DFT results

compound & symmetry & case & method & result & experiment \\
\hline
tetragonal AgCdPS$_4$ & I$\bar{4}$, tetragonal & on the lattice of NaCdPS4 & DD-RSH-CAM & calculated minimum direct band gap 3.816 eV & - \\
tetragonal CrPt$_2$Zn & P4/mmm, tetragonal & - & r2SCAN & ρ 14.73 g/cm^3; ⟨d$_{NN}$⟩ 2.680 angstrom; a 2.805 angstrom; lattice parameter c 7.268 angstrom; average distance from the Zn site to its 12 nearest neighbors 2.715 angstrom & - \\
orthorhombic ordered Sr$_2$AsCl$_{0.5}$Br$_{0.5}$ & Imma, orthorhombic & - & PET-MAD-S 1.6+D3(BJ) (machine-learned potential) & E$_{form}$ -1.94 eV/atom & - \\
tetragonal Sc$_2$Rh$_4$ZnAl & P4/mmm, tetragonal & - & PBEsol & E$_{form}$ -0.93 eV/atom & - \\
LiAg3 & Pm-3m & - & MS-PBEl & average Fermi velocity 9.960 10⁵ m/s & - \\
rhombohedral CdGa$_4$P$_4$S & R3m, rhombohedral & -0.75% biaxial strain in the (10-10) plane & PBEsol & strain energy E$_s$ 1.366 meV/atom; mean in-plane normal stress in the tension-positive convention -1.253 GPa & - \\
rhombohedral Pd$_6$Te & R$\bar{3}$m, rhombohedral & - & r2SCAN & E$_{form}$ -0.14 eV/atom & - \\
Mo$_3$AlC$_2$ MAX phase & - & on the lattice of Mo3GaC2 & HSE06 & K$_0$ 246 GPa & - \\
orthorhombic Pd$_2$B & Pnnm, orthorhombic & +1.5% biaxial strain in the (001) plane & r2SCAN & mean atomic volume 12.9 Å3/atom & unstrained Pd2B (Pnnm): volume = 12.47 Å³/atom (diffraction) \\
monoclinic SOI$_2$ & P2$_1$/c, monoclinic & at 1 GPa & r2SCAN+D3(BJ) & hole effective mass (harmonic mean over directions) 0.834 mₑ & - \\
orthorhombic Al$_2$ZnN & Cmcm, orthorhombic & - & r2SCAN & calculated E$_g$ 0.00 eV & - \\
trigonal RuTi$_2$O$_6$ & P312, trigonal & +0.75% biaxial strain in the (0001) plane & HSE06 & magnetization M 0.22 Bohr magnetons per atom & - \\